Calculated properties

compound, space group, case, functional, V/N [Å^3/atom], expt.
wurtzite InSb, "P63mc, hexagonal", wurtzite starting geometry, PET-OMAD-S (machine-learned potential), 34.6, InSb (F-43m): volume 33.98 Å³/atom (diffraction)
Hf4CN3, Pm-3m, -, PET-OMat-S (machine-learned potential), 11.9, -
cubic K2SiF6, "Fm-3m, cubic", at a pressure of 6 GPa, PET-OMAD-S (machine-learned potential), 12.3, K2SiF6 (Fm-3m) at ambient pressure: volume 14.99 Å³/atom (diffraction)
nickel silicide Ni3Si, "Pm-3m, cubic", at a pressure of 1.5 GPa, GGA-PBEsol, 10.3, -
intermetallic NbRh3, "Pm-3m, cubic", -, r²SCAN, 14.4, volume 14.43 Å³/atom (diffraction)
zinc-blende CdS, "F-43m, cubic", -, r²SCAN, 25.5, volume 24.81 Å³/atom (diffraction)
intermetallic ZrAgCuAl, "P4mm, tetragonal", -, r²SCAN, 16.5, -
MoTiGe2Si2, F222, -, r²SCAN, 14.6, -